Computed values

With r2SCAN+rVV10, we obtain for CuGa₂AsTe₂ (I4̄m2, No. 119) a volume of 25 Å³ per atom.
With r2SCAN+rVV10, we obtain for AgBi (P6₃/mmc, No. 194) a volume of 25 Å³ per atom.
With r²SCAN, we obtain for wurtz-kesterite Li₂ZnSnS₄ a volume of 21 Å³ per atom.
Calculations on CuCdGaS₃ (Cm, No. 8) with r²SCAN yield a volume of 21 Å³ per atom.
Calculations on Mg3SeS2 (Cc) with r²SCAN yield a volume of 24 Å³ per atom.
With r²SCAN, we obtain for B2 YAl a volume of 23 Å³ per atom.
With r²SCAN, we obtain for alpha-LiFeO2-type LiInO₂ a volume of 11 Å³ per atom.
With r2SCAN+rVV10, we obtain for Ag₂ZnSiO₄ (Pc, No. 7) a volume of 13 Å³ per atom. Experiment gives it a volume of 12.98 Å³/atom (diffraction).
Calculations on CrVO4-type VPO₄ (Cmcm, No. 63) with r2SCAN+U+rVV10 yield a volume of 11 Å³ per atom. As measured, it has a volume of 10.65 Å³/atom (diffraction).
Calculations on MnP-type FeAs (Pnma) with r²SCAN yield a volume of 14 Å³ per atom. As measured, it has a volume of 13.82 Å³/atom (diffraction).
Calculations on KLiS (P4/nmm, No. 129) with r²SCAN yield a volume of 22 Å³ per atom.
With HSE, we obtain for ZrP2O7 (Pnnm) a volume of 16 Å³ per atom. Experiment gives ZrP2O7 (Pbca) a volume of 14.01 Å³/atom (diffraction).
Calculations on Ba₂MnO₄ (I4/mmm, No. 139) with r²SCAN yield a volume of 15 Å³ per atom.
Calculations on V₂MoSnH (Ama2, No. 40) with r²SCAN yield a volume of 13 Å³ per atom.
With r²SCAN, we obtain for SrSiF₆ (Fm3̄m, No. 225) a volume of 17 Å³ per atom.
With r²SCAN, we obtain for Ni₂GaGe₃ (C222₁, No. 20) a volume of 14 Å³ per atom.
Calculations on LuCuSb₂ (P4/nmm, No. 129) with rev-vdW-DF2 yield a volume of 22 Å³ per atom.
Calculations on AgAl₃As₂Se₂ (Fmm2, No. 42) with r²SCAN yield a volume of 24 Å³ per atom.
With r2SCAN+rVV10, we obtain for BaSnF₆ (R3̄m, No. 166) a volume of 15 Å³ per atom.
With r2SCAN+rVV10, we obtain for ZnInAsSe (R3m) a volume of 25 Å³ per atom.
With r²SCAN, we obtain for HfTiP (Pnma, No. 62) a volume of 16 Å³ per atom.
Calculations on Th4CSe3 (Cmmm) with r²SCAN yield a volume of 25 Å³ per atom.
Calculations on chalcopyrite MgSiAs2 (I-42d) with r²SCAN yield a volume of 23 Å³ per atom.
Calculations on Hf6Fe5Cu (Immm) with r²SCAN yield a volume of 16 Å³ per atom.
With r²SCAN, we obtain for Ba₂P₂O₇ (Pnma, No. 62) a volume of 17 Å³ per atom. In the lab, it shows a volume of 16.33 Å³/atom (298 K, diffraction).
Calculations on GaTh₅Se₄ (I4/m, No. 87) with r²SCAN yield a volume of 27 Å³ per atom.
With HSE, we obtain for AgMnF₆ (P1̄, No. 2) a volume of 14 Å³ per atom.
With r2SCAN+rVV10, we obtain for HgCd₄Te₅ (R3m, No. 160) a volume of 35 Å³ per atom.
With HSE, we obtain for layered LiCrO₂ (R3̄m, No. 166) a volume of 9 Å³ per atom. In the lab, it shows a volume of 8.76 Å³/atom (diffraction).
With r²SCAN, we obtain for Ba₃Ru₂O₇ (I4/mmm, No. 139) a volume of 14 Å³ per atom.
With GGA-PBEsol, we obtain for NiAs-type NiBi (P63/mmc) a volume of 19 Å³ per atom.
With r2SCAN+rVV10, we obtain for Pb₃TiO₆ (Cmc2₁, No. 36) a volume of 15 Å³ per atom.